Computed values

| formula | symmetry | system | functional | remark | result | expt. |
|---|---|---|---|---|---|---|
| Sr3Zn4Si2 | C2/m | at 3 GPa | r2SCAN meta-GGA | - | maximum first-shell Si–neighbour separation r_max 2.471 angstrom; ΔV/V -5.656 % | - |
| ordered Hf₀.₂₅Zr₀.₇₅S₀.₂₅Te₁.₇₅ | #156 | +1.6% biaxial strain in the (0001) plane, other dimensions held | rev-vdW-DF2 | - | density of states N(E) averaged over approximately E_F ± 0.4 eV 0.339 states/eV per atom; strain-induced change in total energy 3.765 meV per atom; average in-plane stress (tensile positive) 1.364 GPa | - |
| Fe₂Mn | #71 | - | DFT (PBEsol) | not the ground state; doubtful | density of states N(E) averaged over approximately E_F ± 0.2 eV 1.287 states/eV per atom; mean Fermi speed 2.949 10⁵ m/s; spin polarization around the Fermi energy -9.05 %; modulus of rigidity (Hill average) 148.2 GPa; Young's modulus (Voigt–Reuss–Hill average) 354.5 GPa; largest atomic spin magnetic moment 1.381 Bohr magnetons | - |
| CdS | P3m1 | - | r²SCAN0 | - | calculated E_g (direct) 3.057 eV | CdS (P63mc): band gap 2.42 eV (bulk) |
| La₃Au₂ | #167 | - | HSE06 hybrid DFT | - | ΔH_f -0.57 eV/atom | - |
| YTaN₂O | #69 | - | HLE17 | - | calculated E_g (direct) 1.052 eV | YTaN2O (alloy, Pnma): band gap 2.1 eV (diffuse reflectance) |
| CoAg₃Sn₄ | #164 | - | MACE-MPA-0 (machine-learned potential) | - | incompressibility 62 GPa | - |
| SmFe2C2 | I4/mmm | +3% biaxial strain in the (100) plane, other dimensions held | v2-sregTM | - | calculated electronic band gap 0.00 eV | - |
| Ca₂Lu₂O₅ | #123 | - | WC | - | electron band mass 0.37 m_0 | - |
| Pd₅Ni₄ | #71 | +1% uniaxial strain along [100] | r2SCAN meta-GGA | - | magnetization M 0.59 μ_B/atom | - |
| C₂H₆Zn | #14 | at 2 GPa | DFT-LDA | - | calculated E_g (direct) 4.301 eV | - |
| KCdCO₃H | #187 | on the lattice of KCdCO3F | r2SCAN meta-GGA | - | electron band mass 0.36 m_0 | - |
| MgTiIrAl | #216 | - | r2SCAN meta-GGA | - | calculated electronic band gap 1.12 eV | - |
| ordered ZnSe₀.₂₅S₀.₂₅Te₀.₅ | #5 | - | r2SCAN meta-GGA | - | volume per atom 24.6 A^3/atom | - |
| LiBa2CuP2 | P-6m2 | - | PET-OMat-S (machine-learned potential) | - | ΔH_f -0.81 eV/atom | - |
| PuAu₅ | #191 | - | DFT-LDA | - | magnetization M 0.95 μ_B/atom | - |